Q: What does revPBE give for the (110) surface of zinc-blende InP (space group F-43m) (10.4 Å film) (remark: doubtful: it includes the strain energy of another functional's geometry)?
A: The surface energy is 0.50 J/m².
Measurements on the (110) surface of InP (F-43m) find a surface energy of 0.86 J/m² (single crystal, (110) face, indentation bend fracture).

Q: What does DFT (r2SCAN) give for O substituting for As (8-fold site) in RbZn4As3 (space group P4/mmm) (1 in 12)?
A: The a-axis length is 4.145 Å, the cell length c is 10.37 Å, the avg. dopant–NN distance (8 neighbors) is 2.678 Å and the relative change in mean atomic volume is -0.917 %.

Q: What does DFT-PBE give for a neutral P-on-In antisite in InAlPAs (space group R3m) (28-atom cell, from the pure elements)?
A: The E_form is 1.46 eV.

Task: estimate the DFT-PBE result for rhombohedral ZnMgO2 (11-20) (space group R3m, #160) (d_slab = 6.5 Å).
Answer: mean nearest-neighbour distance 1.921 Å, vertical distance between the film's topmost and bottommost nuclei 4.946 Å and minimum interatomic distance 1.869 Å

Q: What does DFT (LDA) give for the (100) surface of TiMo (space group Cmmm) (10.9 Å film)?
A: The density of states N(E) averaged over approximately EF ± 0.2 eV is 1.261 states/eV per atom.

Task: estimate the DFT-PBEsol result for Ag substituting for Mg (site 2 of 3) in Mg3PAs (space group Pm) (1 in 18).
Answer: substitution energy 1.50 eV

Task: estimate the WC result for rhombohedral NbTaLi2O6 (11-20) (space group R-3, #148) (d_slab = 7.8 Å) (remark: doubtful: the cell's symmetry or starting geometry may have kept it from a lower structure).
Answer: calculated bandgap 2.60 eV

Task: estimate the DFT-PBE result for monoclinic Sn3Au3CuAg (space group Pm, #6).
Answer: density of states N(E) averaged over approximately EF ± 0.4 eV 0.410 states/eV per atom

Q: What does MACE-MPA-0 (machine-learned potential) give for L12 Pt3Zn (space group Pm-3m)?
A: The volume is 15.1 Å³ per atom.
Measurements on it find a volume of 14.75 Å³/atom (diffraction).

Q: What does DFT-PBEsol give for the (010) surface of α-V2O5 (space group Pmmn) (17.5 Å film)?
A: The calculated bandgap is 1.03 eV.
Experimentally, bulk V2O5 (Pmmn) has a band gap of 2.23 eV.

Q: What does PBE+D4 give for rhombohedral Al2PAs (11-20) (space group R3m, #160) (d_slab = 7.9 Å)?
A: The surface energy is 1.01 J/m².

Q: What does DFT (r2SCAN) give for Ti substituting for Hf (site 2 of 2) in Hf3Zr5N8 (space group P-6m2) (16.7% Ti)?
A: The density of states N(E) averaged over approximately EF ± 0.4 eV is 0.252 states/eV per atom.